First-principles data

monoclinic Ni7Si2P10 in C2/m
functional: DFT (PBE)
calculated band gap E_g: 0.00 eV

monoclinic KScSnS4 in P21/m
functional: DFT (PBE)
calculated band gap E_g: 0.63 eV

orthorhombic CsCuZrS3 in Cmcm
functional: DFT (PBE)
calculated band gap E_g: 0.66 eV
experiment: band gap = 1.42 eV (diffuse reflectance)

monoclinic SrBe2F6 in P2
functional: r²SCAN0
calculated band gap E_g: 11.26 eV

rhombohedral ZrNbN3 in R-3
functional: DFT (r2SCAN)
calculated band gap E_g: 1.80 eV

half-Heusler LiGaSn in F-43m
functional: hybrid DFT (HSE06)
calculated band gap E_g: 0.08 eV

trigonal Rh2UO6 in P-31m
functional: r²SCAN+U
calculated band gap E_g: 0.51 eV

orthorhombic TiFe5Si4 in Immm
functional: DFT (PBE)
calculated band gap E_g: 0.00 eV

Ag3CuF6 in P21/c
functional: r²SCAN+rVV10
calculated band gap E_g: 0.65 eV

monoclinic Au2AsPO6 in Cm
functional: hybrid DFT (HSE06)
calculated band gap E_g: 2.69 eV

trigonal PtSeS in P3m1
functional: hybrid DFT (HSE06)
calculated band gap E_g: 0.54 eV

cubic CsFeO2
functional: hybrid DFT (HSE06)
calculated band gap E_g: 4.99 eV

YB4 in P4/mbm
functional: DFT (PBE)
calculated band gap E_g: 0.00 eV
experiment: band gap = 0 eV (tetragonal, a metal, no gap)

orthorhombic K5AgO2I2 in Pbam
functional: hybrid DFT (HSE06)
calculated band gap E_g: 3.18 eV

hexagonal MgS in P63/mmc
functional: hybrid DFT (HSE06)
calculated band gap E_g: 4.00 eV

trigonal RbBiW2O8 in P-3m1
functional: hybrid DFT (HSE06)
calculated band gap E_g: 5.14 eV

cubic LiCu3ZrSe4 in P-43m
functional: hybrid DFT (HSE06)
calculated band gap E_g: 2.65 eV

tetragonal Li2BaGeS4 in I-42m, start: r²SCAN
functional: GW (G0W0 from r²SCAN)
calculated band gap E_g: 4.04 eV
experiment: band gap = 3.66 eV (tetragonal)

(H3O)Cl3·H2O in P21/m
functional: r²SCAN+D4
calculated band gap E_g: 3.28 eV

monoclinic Na5Hf2F13 in C2/m
functional: DFT (PBE)
calculated band gap E_g: 6.61 eV

monoclinic RbK5Na4Lu14O26 in Pm
functional: r²SCANh
calculated band gap E_g: 5.05 eV

tetragonal Cs2TaOF5 in I4mm
functional: DD-r²SCANH with spin-orbit coupling
calculated band gap E_g: 9.86 eV

KLa(O2)2 in I-42d
functional: hybrid DFT (HSE06)
calculated band gap E_g: 5.42 eV

LiSrScF6 in P321
functional: DD-r²SCANH with spin-orbit coupling
calculated band gap E_g: 12.96 eV